DFT results

formula  space group  case  functional  remark  heat of formation [eV atom⁻¹]  measured
monoclinic ordered Hf₀.₅Ti₀.₅Ag  #11  4/4 SL  LDA  doubtful: it includes the strain energy of another functional's geometry  -0.10  -
Cr4Ga  I4/m  -  HSE  doubtful: it includes the strain energy of another functional's geometry  0.83  -
rhombohedral Hf₃N  #167  -  SevenNet-l3i5 (machine-learned potential)  -  -0.98  -
BaNiSn  C2/m  -  GGA-PBEsol  -  -0.49  -
Hf3Ru2Ir  P4/mmm  -  HSE  -  -1.00  -
YTaN2  P63/mmc  -  MACE-MPA-0 (machine-learned potential)  -  -1.51  -
trigonal ordered Cs₁.₅Rb₀.₅KAs  #156  -  GGA-PBEsol  -  -0.31  -
L12 Pt3Sn  Pm-3m  -  r²SCAN  -  -0.39  formation enthalpy -200 kJ/mol (give or take 0.022, at 298 K, by direct calorimetry)
orthorhombic FeRuTa₆  #38  1/1 SL  GGA-PBEsol  -  -0.12  -
monoclinic AlKSb  #12  -  PET-OMAD-S (machine-learned potential)  -  -0.30  -
orthorhombic AgPSe  #62  -  PET-MAD-S 1.6 (machine-learned potential)  -  -0.09  -
hexagonal BCRu₂  #187  1/1 SL  GGA-PBEsol  -  0.03  -
orthorhombic CoMoRhW  #47  1/1 SL  HSE  -  0.13  -
hexagonal AgCs₂CuTe₂  #187  -  GGA-PBEsol  -  -0.56  -
monoclinic ordered Al₂Se₁.₅S₀.₅Te  #8  -  SevenNet-l3i5 (machine-learned potential)  -  -0.78  -
monoclinic BCY₁₀  #10  1/1 SL  r2SCAN-L  doubtful: it includes the strain energy of another functional's geometry  -0.08  -